According to r2SCAN+U+rVV10, Mn3SnCl8 (space group R-3m) has an ab-plane effective electron mass of 2.3 m_0.
At the DFT (r2SCAN) level, SrCo2Ga2 (space group Fddd) shows a number of electrons in occupied 3d states per Co atom of 7.9, an occupied Co 3d band center relative to the Fermi level of -1.75 eV, a number of electrons in occupied 4s states per Ga atom of 1.4, an occupied Ga 4s band center relative to the Fermi level of -6.46 eV, a number of electrons in occupied 4p states per Ga atom of 2.5 and an occupied Ga 4p band center relative to the Fermi level of -2.37 eV.
At the DFT (r2SCAN) level, LaMg5Ni (space group Cmcm) shows a formation energy per atom of -0.1 eV per atom.
According to DFT (r2SCAN), Ca3TcO6 (space group R-3) has a formation energy per atom of -2.6 eV per atom.
According to r2SCAN+U, RaMn(PO4)F2 (space group P21/c) has a formation energy per atom of -3.0 eV per atom.
According to DFT (r2SCAN), Sr3In2Ge2 (space group Immm) has a CIELAB lightness of 72, a CIE 1976 a* coordinate of -2, a color parameter b* of -4 and a chroma C* of 4.
According to DFT (r2SCAN), Ba3ScRu2O9 (space group P-3m1) has an EFG tensor eigenvalue Vzz for Sc of -0.11 ×10²¹ V/m², a Sc-site field-gradient asymmetry parameter of 0.00, an unsigned quadrupole coupling constant (QCC) of Sc of 0.607 MHz and a frequency of the uppermost Sc NQR line of 0.130 MHz.
At the DFT (r2SCAN) level, magnesium hafnate (space group R-3) shows a volume of 11 Å³/atom.
At the r2SCAN+SOC level, Tl2TeO2F4 (space group C2/m) shows a SOC-induced valence-band spin splitting of 0.00 meV, a spin-splitting parameter α of the valence band of 0.00 eV Å, a spin splitting of the conduction band of 0.00 meV and a SOC-induced spin-splitting parameter α (conduction band) of 0.00 eV Å.
According to DFT (r2SCAN), KCN4HO5 (space group Cc) has an EFG tensor eigenvalue Vzz for K of -1.89 ×10²¹ V/m², a K-site field-gradient asymmetry parameter of 0.74, an unsigned quadrupole coupling constant (QCC) of K of 2.76 MHz, a frequency of the uppermost K NQR line of 1.50 MHz, an EFG tensor eigenvalue Vzz for C of 2.41 ×10²¹ V/m² and a C-site field-gradient asymmetry parameter of 0.97.
At the DFT (r2SCAN) level, LaCuAl (space group P21/c) shows a volume of 22 Å³/atom.
According to r2SCAN+rVV10, Cs2PoBr6 (space group Fm-3m) has a shortest Po–Br bond length of 2.77 Å and a shortest Cs–Br bond length of 3.87 Å.
At the DFT (r2SCAN) level, Ag5In (space group P-62m) shows a formation energy per atom of 0.0 eV per atom.
According to DFT (r2SCAN), germanium dioxide (space group C2/c) has a volume of 19 Å³/atom. In experiments on GeO2 (P42/mnm), the volume is 9.26 Å³/atom (diffraction).
At the DFT (r2SCAN) level, Eu2W3O12 (space group C2/c) shows an average Eu Bader charge of 2.24 e, an average W Bader charge of 3.03 e and an average O Bader charge of -1.13 e.
At the DFT (r2SCAN) level, Sc3ZrAl4 (space group Pmma) shows a shortest Sc–Al bond length of 2.92 Å and a shortest Zr–Al bond length of 2.99 Å.